Simulation summary

[LDA] VN (Fm3̄m): total DOS at the Fermi energy = 0.834 states/eV per atom, Fermi-surface average of vF = 4.679 10⁵ m/s, arithmetic mean of the Voigt and Reuss shear moduli = 189.0 GPa, E_Hill = 484.1 GPa, elastic stiffness constant C11 = 747.3 GPa, elastic stiffness constant C12 = 177.6 GPa; vs observed: shear modulus = 142 GPa (NaCl type), Young's modulus = 380 GPa (cubic, 298 K); VN (Fm-3m): C12 = 135 GPa (film, line-focus acoustic microscopy); VN (cubic, Fm-3m): C11 = 530 GPa (epitaxial single-crystal film on MgO(001), 1.2 um thick, SAW velocity directional variation)
[rVV10] Ni₆BGa₂ (P6̄2m), on the lattice of Ni6BSi2: total DOS at the Fermi energy = 0.657 states/eV per atom
[GGA-PBE] CuAgTi₂ (P4mm), -0.75% biaxial strain in the (001) plane: total DOS at the Fermi energy = 0.605 states/eV per atom, Fermi-surface average of vF = 3.876 10⁵ m/s, strain energy per atom = 0.649 meV per atom, avg. in-plane stress (+ = tension) = -0.901 GPa
[LDA] hcp Pt (P6₃/mmc) (remark: doubtful): total DOS at the Fermi energy = 1.721 states/eV per atom
[r²SCAN] ZnSiPSb (R3m): total DOS at the Fermi energy = 0.517 states/eV per atom, Fermi-surface average of vF = 4.615 10⁵ m/s
[rVV10] Ni₆BPb₂ (P6̄2m): total DOS at the Fermi energy = 0.532 states/eV per atom
[GGA-PBE] Ni₃FeB₄ (Pm), +5.4% shear strain between [010] and [001]: total DOS at the Fermi energy = 0.424 states/eV per atom, degree of spin polarisation around EF = -9.08 %, maximum local spin moment = 0.747 μ_B
[LDA] CdGeS₂ (I4/mcm), +2.25% uniaxial strain along [001]: total DOS at the Fermi energy = 0.366 states/eV per atom